Computed values

## ordered Sn0.75Si0.25O2 [P3, No. 143]
LDA results
remark: doubtful: it includes the strain energy of another functional's geometry
formation energy: -1.9 eV/atom

## IrGe2 [I4/mcm, No. 140]
WC results
density of states within about 0.2 eV of the Fermi level: 0.356 states/eV per atom

## CaO, external pressure of 12 GPa
PBEsol results
remark: without LO-TO splitting
highest zone-center phonon frequency: 338 cm-1
observed: CaO (Fm-3m) at ambient pressure: highest zone-centre phonon 311 cm⁻¹

## MgCuPd2 [P4/mmm, No. 123]
PET-OMat-S (machine-learned potential) results
remark: without LO-TO splitting
highest zone-center phonon frequency: 280 cm-1

## K3PbSe3 [C2/m]
PBEsol results
remark: doubtful
hole mass (harmonic mean over directions): 0.615 m_e

## TiNbRu [I4mm, No. 107]
PBEsol results
density of states within about 0.2 eV of the Fermi level: 0.417 states/eV per atom
mean Fermi velocity: 5.763 10⁵ m/s
shear modulus (Hill average): 100.6 GPa
Young's modulus (Hill average): 260.2 GPa
elastic constant C11: 366.2 GPa
elastic constant C12: 132.9 GPa

## SrCu2Se2 [P-3m1, No. 164]
HSE06 results
volume: 21 Å³/atom

## ordered Si0.75Sn0.25 [C2/m, No. 12]
GFN1-xTB (tight binding) results
lowest optical phonon at the zone centre (negative if imaginary): 32.52 cm⁻¹

## Sr3Ga2O6 [I4/mmm, No. 139]
HSE06 results
remark: without LO-TO splitting
highest zone-center phonon frequency: 660 cm-1

## Hg3Zn3S5Se [P3m1, No. 156]
Stillinger-Weber (force field) results
remark: without LO-TO splitting
highest zone-center phonon frequency: 447 cm-1

## NbAl3 [P4/mmm, No. 123]
r2SCAN results
density: 4.387 g/cm³
mean distance to the nearest neighbour: 2.785 Å
lattice constant a: 2.785 Å
lattice constant c: 8.481 Å
mean distance from the Nb site to its 12 nearest neighbours: 2.854 Å
observed: NbAl3 (I4/mmm): density 4.54 g/cm³

## Ga2AlTe3 [C2/m, No. 12], +2.4% [010] uniaxial strain, lateral dimensions fixed
LDA results
calculated smallest direct gap: 1.056 eV

## Mg3Cu2In [P4/mmm, No. 123], (001) plane strained biaxially by +1.5%
r2SCAN results
remark: doubtful: the k-mesh, or the interpolation on it, may be too coarse
lattice constant a: 3.145 Å
lattice constant c: 10.73 Å
longest distance from In to its first shell of neighbours: 3.178 Å
strain normal to the (001) plane: -3.026 %

## BaSr2Zn [P4mm, No. 99]
HSE06 results
remark: doubtful
mean Fermi velocity: 2.267 10⁵ m/s

## GaB2P3 [P3m1, No. 156]
TM results
calculated band gap: 0.0 eV

## GaAlN2 [Pmmn], +1.5% shear strain between [010] and [001]
OFR2 results
energy relative to the unstrained cell: 1.617 meV/atom
shear stress: 3.887 GPa